Crystal, Space group, Case, experiment, Method, Remark, Result
Hg₃CuS₄, Pmm2, "ε_biax = +2% in the (010) plane, all other strains zero", -, DFT (PBEsol), -, average DOS within approximately ±0.2 eV of the Fermi level 0.430 states/eV per atom; total energy per atom referenced to zero strain 7.480 meV atom⁻¹; mean in-plane stress σ∥ (positive = tensile) 2.634 GPa
GaSbAs₂, P-4m2, -, -, DFT (PBEsol), -, theoretical density 5.172 g cm⁻³; average nearest-neighbor distance ⟨dNN⟩ 2.550 Å; lattice parameter a 4.083 Å; lattice parameter c 6.572 Å; average Sb-site bond length (4 nearest neighbors) 2.785 Å
VMoS₂Te₂, P3m1, -, -, PBE+D3(BJ), -, net spin moment 0.13 μB per atom
Ga₃In₂B₃N₈, Pm, -, -, DFT-LDA, -, mh* (harmonic average over directions) 0.611 mₑ
MnTlNiO4, Imma, -, -, PBE+U, -, ΔHf -1.46 eV atom⁻¹
PtMg₂, P6₂22, "ε_biax = +2% in the (10-10) plane, all other strains zero", -, r2SCAN meta-GGA, -, average DOS within approximately ±0.4 eV of the Fermi level 0.341 states/eV per atom; total energy per atom referenced to zero strain 9.059 meV atom⁻¹; mean in-plane stress σ∥ (positive = tensile) 3.716 GPa
rutile VO₂, P4₂/mnm, -, -, DFT (PBE), -, net spin moment 0.33 μB per atom
SnGe₃, P-4m2, -, -, DFT (PBE), without LO-TO splitting, highest optical phonon frequency at Γ 243 cm^-1
Ag₂Se, I4/mmm, -0.5% isotropic strain within the (001) plane, "unstrained Ag2Se (P212121): volume 19.86 Å³/atom (290 K, diffraction)", PET-OMat-S (machine-learned potential), -, mean atomic volume 22.3 Å3/atom
AlGa₃N₄, P3m1, +1% uniaxial strain parallel to [0001], "AlGa3N4 (alloy, P63mc): band gap 3.95 eV (film, 106 nm, 300 K, spectroscopic ellipsometry)", GW (G0W0 from PBE), -, theoretical smallest direct gap 3.249 eV
PbCaTi2O6, I-42m, on the lattice of PbCaHf2O6, -, DFT (PBE), doubtful, conduction-band effective mass 0.88 mₑ
alpha-SnTe, -, -, "SnTe (rock salt, Fm-3m): zone-centre TO phonon 3.2 meV (4 K)", LDA+SOC, without LO-TO splitting, highest optical phonon frequency at Γ 38 cm^-1
Sn₄Ge₇Si, P3m1, -1.6% isotropic strain within the (0001) plane, -, DFT-LDA, -, mean atomic volume 24.9 Å3/atom
Ir₃Cr, Pm-3m, -, -, DFT (PBE), -, average DOS within approximately ±0.2 eV of the Fermi level 0.730 states/eV per atom; mean Fermi speed 5.451 10⁵ m/s; degree of spin polarisation around EF 41.85 %; largest atomic spin magnetic moment 1.642 μ_B
PdPtCo₂, Pmmm, spin-restricted, -, DFT (PBE), -, lattice parameter a 2.674 Å; length of lattice vector b 3.622 Å; lattice parameter c 5.358 Å; theoretical density 13.42 g cm⁻³; average nearest-neighbor distance ⟨dNN⟩ 2.610 Å
ZnGeN₂, P-6m2, at p = 1 GPa, -, PBE+D3(BJ), doubtful, lattice parameter c 5.299 Å
InK₃Cl₆, Fm-3m, at p = 3 GPa, "InK3Cl6 (P21/c) at ambient pressure: volume 27.65 Å³/atom (295 K, diffraction)", DFT (PBEsol), -, mean atomic volume 28.0 Å3/atom
Ti₅CN₄, R-3m, +1% isotropic strain within the (0001) plane, -, DFT (PBEsol), -, mean atomic volume 9.5 Å3/atom
CaCO3, Pnma, "+2% biaxial strain in the (010) plane, other dimensions held", -, DFT (PBE), -, average nearest-neighbor distance ⟨dNN⟩ 1.521 Å; shortest C–neighbor distance in the first coordination shell 1.296 Å; longest C bond length in the first coordination shell 1.305 Å
LiKH₂S₂, P-4m2, at p = 16 GPa, -, BLYP, -, conduction-band effective mass 0.27 mₑ
MoTiSi₂, P2₁/m, -2.4% uniaxial strain parallel to [001], -, DFT (PBE), -, average DOS within approximately ±0.2 eV of the Fermi level 0.448 states/eV per atom
PbSn₃O₄, -, "isolated sheet, -0.8% in-plane uniaxial strain perpendicular to the shortest lattice vector", -, optB86b-vdW, doubtful, ionization energy 5.59 eV
Zn₃CdSe₄, P3m1, -, "Zn3CdSe4 (alloy, F-43m): band gap 2.46 eV (film, 15 K, photoluminescence)", DFT (PBE), -, theoretical smallest direct gap 0.743 eV
Ga₂Ag₃Fe₃, Pmmm, -, -, DFT (PBE), -, theoretical density 8.783 g cm⁻³; average nearest-neighbor distance ⟨dNN⟩ 2.661 Å; lattice parameter a 3.934 Å; length of lattice vector b 4.008 Å; lattice parameter c 7.561 Å; d_avg (Fe site to first-shell neighbours) 2.777 Å